Simulation summary

compound & symmetry & system & theory & remark & result & experiment \\
\hline
Al$_{2}$GaAs$_{3}$ & No. 156 & +1.5% equibiaxial strain in (0001) & SevenNet-0 (machine-learned potential) & - & cell volume per atom 24.1 Å³ per atom & - \\
Co2MoVP4 & P-6m2 & - & LDA & - & cell volume per atom 12.4 Å³ per atom & - \\
PtCuAl3 & P3m1 & - & EAM (force field) & doubtful: it relaxed to a cell whose proportions differ from the given one's by over 8% & elastic stiffness c44 21.78 GPa & - \\
marcasite-type CoSb$_{2}$ & - & - & r²SCAN & - & density of states within about 0.2 eV of the Fermi energy 0.270 states/eV per atom & - \\
AuPt$_{3}$ & No. 221 & - & LDA & doubtful & Fermi-surface average of v$_{F}$ 3.739 10⁵ m/s & - \\
BiLi$_{3}$ & No. 194 & uniaxial [11-20] strain of +0.8% & HSE06@PBE & - & calculated E$_{g}$^dir 1.518 eV & - \\
BaSeO & No. 9 & - & PBEsol & - & calculated E$_{g}$^dir 1.498 eV & - \\
ordered Cs$_{0.5}$K$_{0.5}$SnCl$_{3}$ & No. 123 & - & PET-OMat-S+D3(BJ) (machine-learned potential) & - & formation energy per atom -1.67 eV atom⁻¹ & - \\
NbTaTiN$_{3}$ & No. 44 & applied [010]–[100] shear of +1.2% & PBEsol & - & density of states within about 0.2 eV of the Fermi energy 0.424 states/eV per atom; strain energy 0.548 meV atom⁻¹; stress in shear 1.428 GPa & - \\
CsBr2F & P4/mmm & - & PET-MAD-S 1.6 (machine-learned potential) & - & formation energy per atom -1.60 eV atom⁻¹ & - \\
Co$_{3}$Nb$_{3}$Ge$_{2}$Si & No. 189 & -3% equibiaxial strain in (10-10) & PBEsol & - & cell volume per atom 13.1 Å³ per atom & - \\
NiCoRuSi$_{6}$ & No. 44 & at p = 16 GPa & MS2 & - & density of states within about 0.2 eV of the Fermi energy 0.289 states/eV per atom & - \\
2H-CuGaO2 & P63/mmc & - & PBE+D3 & - & cell volume per atom 11.2 Å³ per atom & CuGaO2 (R-3m): volume 11.32 Å³/atom (diffraction) \\
RbC$_{8}$ & No. 191 & uniaxial [0001] strain of +2% & PBE & - & cell volume per atom 13.9 Å³ per atom & - \\
Nb & No. 229 & - & revTPSS & - & density of states within about 0.2 eV of the Fermi energy 1.496 states/eV per atom; Fermi-surface average of v$_{F}$ 5.688 10⁵ m/s; Drude plasma energy ħω_p averaged over directions 9.276 eV; directionally averaged resistivity–mean free path product 3.906 10⁻¹⁶ Ω m² & plasma energy 7.21 eV (from infrared Drude fit, optical), product of resistivity and mean free path 3.72 10⁻¹⁶ Ω m² (the material constant of Mayadas et al.) \\
ordered Hg$_{0.25}$Zn$_{0.75}$S$_{0.875}$Se$_{0.125}$ & No. 156 & - & PBE & - & hole eff. mass (directional harmonic avg.) 0.490 mₑ & - \\